Computed values

Q: What does r2SCAN+rVV10 give for rhombohedral AgBiSe2 (space group R-3m)?
A: The mean atomic volume is 24.4 Å³/atom.
When AgBiSe2 (R-3m) is measured, the volume is 24.77 Å³/atom (diffraction).